Calculated properties

| Formula | Symmetry | Case | Functional | Remark | Result | measured |
|---|---|---|---|---|---|---|
| tetragonal Ga2In3 | I4/mmm, No. 139 | tin-on-indium substitution (12-fold site), 1 in every 15 substituted | PET-OMAD-S (machine-learned potential) | - | substitution energy 0.04 eV | - |
| trigonal TiSi3C4 | P3m1, No. 156 | phosphorus-on-carbon substitution (site 4 of 4), 1 in every 16 substituted | vdW-DF-cx | doubtful | net spin moment of the cell 0.393 μB; largest spin moment on one atom 0.080 μB | - |
| trigonal Zn2MgSe3 | P3m1, No. 156 | neutral interstitial magnesium, 24-atom supercell, elemental reference states | MACE-MPA-0+D3(BJ) (machine-learned potential) | - | formation energy 1.27 eV | - |
| monoclinic AlGaIn2N4 | Cm, No. 8 | - | PET-OMAD-S (machine-learned potential) | - | volume 13.1 Å³ per atom | - |
| rhombohedral V3MnLi2O8 | R3, No. 146 | neutral missing lithium atom (6-fold site), 28-atom supercell, elemental reference states | PBE | - | formation energy 3.17 eV | - |
| orthorhombic NbScO4 | Pmn21, No. 31 | (100) surface plane, 8.5 Å thick layer | PBEsol | - | calculated smallest direct gap 2.515 eV | bulk NbScO4 (monoclinic wolframite-type, P2/c): band gap 4.8 eV (powder, UV-vis diffuse reflectance) |
| Ca3PI3 | I4132 | Se substituting for I, 1 in 12 | LAK | - | calculated widest gap near the Fermi level 2.325 eV; calculated gap between filled and empty levels 0.000 eV | - |
| orthorhombic MoW | Cmmm, No. 65 | - | r²SCAN | - | density of states within about 0.4 eV of the Fermi level 0.507 states/eV per atom | - |
| BeGa2Ti3 | P-3m1 | - | PBEsol | - | volume 14.4 Å³ per atom | - |
| trigonal Ge3Si3N8 | P31c, No. 159 | neutral hydrogen in an interstitial position, 28-atom simulation cell | HSE03 | doubtful | net spin moment of the cell 0.490 μB; largest spin moment on one atom 0.037 μB | - |
| TiZrS2Se2 | P-3m1 | neutral O interstitial, 24-atom cell, from the pure elements | r²SCAN | doubtful: it includes the strain energy of another functional's geometry | formation energy 1.33 eV | - |
| Al2GaAs3 | I-4m2 | (100) surface, 10.0 Å film | PBEsol | - | ionization potential 5.22 eV | - |
| hexagonal GeO2 | P63/mmc, No. 194 | - | SevenNet-l3i5 (machine-learned potential) | - | formation energy -1.50 eV per atom | GeO2 (phase not stated): formation enthalpy -2.004 eV/atom (298 K) |
| Al2AsSb | R3m | (11-20) surface, 8.5 Å film | PBEsol | - | ionization potential 4.97 eV | - |
| monoclinic Sn4CuAu3 | C2/m, No. 12 | (100) surface plane, 16.1 Å thick layer | PBEsol | - | mean distance to the nearest neighbour 2.667 Å; distance between the film's outermost nuclei 15.61 Å; shortest distance between two atoms 2.529 Å | - |
| monoclinic Ti2ZrHfSi8 | Cm, No. 8 | - | PBE | - | density of states within about 0.4 eV of the Fermi level 0.276 states/eV per atom | - |
| rhombohedral GaInSe2 | R3m, No. 160 | - | PBE+D3(BJ) | - | elastic constant C13 12.56 GPa; elastic constant C33 35.71 GPa; elastic constant C44 10.48 GPa | - |
| tetragonal CuZrSiAs | P4/nmm, No. 129 | (100) surface plane, 7.3 Å thick layer | PBEsol | - | mean distance to the nearest neighbour 2.484 Å; distance between the film's outermost nuclei 5.966 Å; shortest distance between two atoms 2.377 Å | - |
| rock-salt AgCl | - | - | r²SCAN | - | calculated smallest direct gap 3.419 eV | smallest direct gap 5.15 eV (single crystal, direct transition at zone centre) |
| monoclinic In2GeSiO7 | Cm, No. 8 | - | PBEsol | - | lattice constant a 6.600 Å; lattice constant b 8.770 Å; lattice constant c 4.848 Å | - |
| Ga8P3As3Sb2 | Pm | neutral P vacancy (site 3 of 3), 32-atom cell, from the pure elements | r²SCAN | - | formation energy 3.31 eV | - |
| tetragonal Pb2SSe | P4/nmm, No. 129 | - | SevenNet-l3i5 (machine-learned potential) | - | formation energy -0.55 eV per atom | - |
| vacancy-ordered double perovskite Rb2SnCl6 | Fm-3m | Bi substituting for Sn, 1 in 4 | r²SCAN+rVV10 | - | net spin moment of the cell 1 μB; largest spin moment on one atom 0.112 μB | - |
| monoclinic Ga2TaScSi2 | C2, No. 5 | - | PBE | - | density of states within about 0.2 eV of the Fermi level 0.637 states/eV per atom | - |